Calculated properties

Compound	Symmetry	Case	Theory	Ionization potential (IP) [eV]	experiment
LiNbO3	C2/c, no. 15	(001) surface, 14.7 Å thin film	r2SCAN+D3(BJ)-ATM	6.5	-
MoS2	-	neutral vacancy on the Mo sublattice in a sheet, simulation box of 36 atoms	DFT-PBE	5.7	-
InGaNAs	P3m1	(11-20) surface, 5.6 Å film	DFT-PBE	4.8	-
CdZn2O3	Imm2, no. 44	(010) surface, 20.4 Å thin film	DFT-PBE	6.1	-
rock salt NaBr	Fm-3m, no. 225	(001) surface, 11.9 Å thin film	DFT (LDA)	6.6	-
zinc blende InP	-	(110) surface, 22.9 Å thin film	DFT-PBEsol	5.2	ionisation energy 5.69 eV ((110) face, photoelectric threshold)
zinc blende AlAs	F-43m, no. 216	(110) surface, 14.1 Å thin film	DFT (r2SCAN)	5.6	AlAs (F-43m): ionisation energy 6 eV
wurtzite AlP	P63mc	(11-20) surface, 5.8 Å film	PBE+D3	5.7	-
Sr2ZrTiO6	I4/m, no. 87	(100) surface, 8.3 Å thin film	DFT (LDA)	6.4	-
InGa4P5	Cm, no. 8	(010) surface, 5.8 Å thin film	HSE06@PBE	5.8	-
B2 KCl	-	(110) surface, 13.6 Å thin film	HSE06@PBE	6.6	KCl (Fm-3m): ionisation energy 8.6 eV (slow-electron absorption)
H4NBr	P-43m	(110) surface, 8.4 Å film	TPSS	5.6	-
anti-Ruddlesden-Popper Sr4Sb2O	I4/mmm, no. 139	(100) surface, 9.9 Å thin film	HSE06@PBE	3.1	-
KO3Cl	-	slab cut parallel to the (010) plane, slab thickness of about 8 Å	DFT-PBEsol	6.6	-
WS2	-	neutral vacancy on the S sublattice in a sheet, simulation box of 36 atoms	DFT-PBE	5.7	-
Sn2ZnO3	C2/m, no. 12	(100) surface, 4.4 Å thin film	HSE06@PBE	5.2	-
rock salt CsCl	-	(001) surface, 13.8 Å thin film	SCAN	6.1	CsCl (Pm-3m): ionisation energy 7.71 eV (photoelectric threshold)
MgZnSe2	P3m1, no. 156	(11-20) surface, 8.3 Å thin film	HSE06@PBE	6.7	-
In2AlP3	I-4m2, no. 119	(100) surface, 8.1 Å thin film	LAK	5.7	-
aragonite-type PbCO3	-	(010) surface, 10.5 Å thin film	DFT-PBE	6.7	-
phenacite-type Ge3N4	-	(0001) surface, 7.8 Å thin film	DFT-PBE	5.9	-
CdHgZnTe3	Imm2, no. 44	(010) surface, 9.0 Å thin film	WC	5.1	-
Pb2SSe	R-3m, no. 166	(10-10) surface, 6.1 Å thin film	DFT (LDA)	4.6	-
Ge5C	I-4m2	(100) surface, 5.6 Å film, hydrogen-capped	DFT-PBEsol	4.0	-
La3YO6	P3m1, no. 156	(11-20) surface, 7.7 Å thin film	r2SCANh	4.7	-
InGa2As3	Imm2, no. 44	(100) surface, 10.2 Å thin film	HSEsol	5.3	-
rutile-type SiO2	-	(001) surface, 8.1 Å thin film	DFT (r2SCAN)	7.2	SiO2 (amorphous): ionisation energy 9.4 eV
Mg4S2SeTe	P3m1, no. 156	(11-20) surface, 8.4 Å thin film	hybrid DFT (HSE06)	6.3	-
Ba2AgSb	Fm-3m, no. 225	(110) surface, 11.6 Å thin film	HSE06@PBE	2.9	-
PbSe	-	(001) film, about 9 Å thick, with Mg for the outermost Pb	DFT-PBEsol	5.0	-
Bi2Te3	R-3m, no. 166	free-standing 2D crystal, layer number N = 1	PBE+D3	5.5	Bi2Te3 (R-3m): ionisation energy 5.3 eV (photoemission threshold)
Cs2CdF4	I4/mmm	(001) surface, 14.9 Å film	DFT-PBE	5.5	-